HSE06@PBE predicts that tetragonal TaK$_3$O$_8$ in I-42m, no. 121 (+0.75% biaxial strain in the (001) plane) has a computed minimum direct band gap of 5.778 eV.

GW (G0W0@PBE) gives orthorhombic HfPbLi$_2$Se$_4$ in Pmm2, no. 25 (at 1 GPa) a computed minimum direct band gap of 1.224 eV.

PBE gives Rb3AgO2 in R-3c a computed minimum direct band gap of 1.739 eV.

HSE06@PBE gives tetragonal HgCd$_2$Te$_3$ in I-4m2, no. 119 (-0.8% biaxial strain in the (001) plane) (remark: doubtful: the k-mesh, or the interpolation on it, may be too coarse) a computed minimum direct band gap of 0.927 eV.

Measurements on Mg0.5Zn0.5O (alloy, P63mc) find a band gap of 4.5 eV (film). r2SCAN+D3(BJ) predicts that rhombohedral ordered Mg$_{0.5}$Zn$_{0.5}$O in R-3m, no. 166 (-3% uniaxial strain along [0001]) has a computed minimum direct band gap of 3.878 eV.

LAK gives AgInClBr in Amm2 (-1.5% uniaxial strain along [100], other dimensions held) a computed minimum direct band gap of 2.217 eV.

HSEsol predicts that tetragonal SnTiCs$_4$Cl$_{12}$ in P4/mmm, no. 123 has a computed minimum direct band gap of 3.677 eV.

Measurements on BN (hexagonal layered, P63/mmc) find a smallest direct gap of 6.36 eV (film, 300 K, photocurrent excitation spectroscopy). GW (G0W0@PBE) gives h-BN in P63/mmc a computed minimum direct band gap of 4.937 eV.

PBE gives tetragonal ordered Zr$_{0.5}$Hf$_{0.5}$O$_2$ in P4/mmm, no. 123 (at 15 GPa) a computed minimum direct band gap of 3.571 eV.

PBE predicts that rhombohedral Zn$_2$Ca$_2$MgO$_5$ in R3m, no. 160 has a computed minimum direct band gap of 1.468 eV.

PBEsol gives zinc-blende GeC in F-43m a computed minimum direct band gap of 3.412 eV.

HSE06 predicts that tetragonal ordered Ba$_{0.5}$Sr$_{0.5}$WO$_4$ in I-4, no. 82 has a computed minimum direct band gap of 5.931 eV.

HSE06@PBE gives SnSi3 in P-4m2 a computed minimum direct band gap of 0.961 eV.

PBE0 gives MgVAsO6 in Cm a computed minimum direct band gap of 4.651 eV.

HSE06 predicts that cubic RbCsTeI$_6$ in F-43m, no. 216 has a computed minimum direct band gap of 2.180 eV.

In experiments on unstrained NaNbO3 (Pbcm), the smallest direct gap is 4.45 eV (295 K, spectroscopic ellipsometry). PBE gives T1-phase sodium niobate (-4.5% biaxial strain in the (001) plane) a computed minimum direct band gap of 1.771 eV.